DFT results

compound	symmetry	functional	remark	E$_f$ [eV atom⁻¹]	experimental value
K2SnI6	Fm-3m	PBEsol	-	-1.02	-
orthorhombic Ru$_4$Ir$_2$MoW	Amm2	r²SCAN	-	-0.22	-
monoclinic Co$_2$RhIr$_3$W$_4$	C2	rMS-RPBEl	doubtful: it includes the strain energy of another functional's geometry	-0.11	-
trigonal ordered Ta$_{0.375}$Nb$_{0.625}$N	P3m1	MACE-MPA-0 (machine-learned potential)	-	-1.09	-
rhombohedral Sc$_2$O$_3$	R$\bar{3}$c	HSE06	-	-3.72	Sc2O3 (Ia-3): formation enthalpy -1906.7 kJ/mol (298 K)
rhombohedral Pb$_7$S$_3$Se$_3$Te	R3m	vdW-DF	doubtful: it includes the strain energy of another functional's geometry	-0.65	-
rhombohedral Ga$_3$La$_4$	R$\bar{3}$	PBEsol	-	-0.47	-
Au2AlGaS4	I222	rev-vdW-DF2	-	-0.65	-
tetragonal GaCo$_2$Fe	P4/mmm	SevenNet-0 (machine-learned potential)	-	-0.17	GaCo2Fe (Fm-3m): formation enthalpy -103 kJ/mol (give or take 0.027, at 298 K, by direct synthesis calorimetry)
InAuSb	F-43m	SevenNet-0 (machine-learned potential)	-	-0.13	-
tetragonal CoFe$_2$B$_2$	P4/mbm	r²SCAN	doubtful	-0.24	-
cubic CaSiCl$_6$	Fm$\bar{3}$m	PBEsol+D3	doubtful: it includes the strain energy of another functional's geometry	-1.50	-
Pb2SSe	I41/amd	PBEsol	-	-0.54	-
cubic InCuPd$_2$	Fm$\bar{3}$m	HSE06	doubtful: it includes the strain energy of another functional's geometry	-0.57	-
hexagonal ordered HfTe$_{0.5}$Se$_{0.5}$	P$\bar{6}$m2	PBEsol	-	-0.92	-
Mg3Sb2O8	Cmce	WC	doubtful: it includes the strain energy of another functional's geometry	-1.90	-
orthorhombic Cr$_3$V$_2$Ti$_3$	Immm	MACE-MPA-0 (machine-learned potential)	-	0.02	-
trigonal WGaBiO6	No. 149	PBEsol	doubtful: two programs disagree under PBEsol	-1.89	-
cubic CaLi$_2$Ge	Fm$\bar{3}$m	HSE06	-	-0.46	-
tetragonal Pb$_4$MgS$_3$Se$_2$	I4/mmm	PBEsol	-	-0.67	-
SbB2N3	P63/m	rVV10	-	-0.19	-
monoclinic Pd$_8$Fe$_3$	C2/m	HSE06	-	-0.35	-
monoclinic CoBa$_3$C$_4$	C2/m	HSE06	-	0.06	-
tetragonal CsMg<sub>4</sub>PAs<sub>2</sub>	#123	HSE06	-	-0.77	-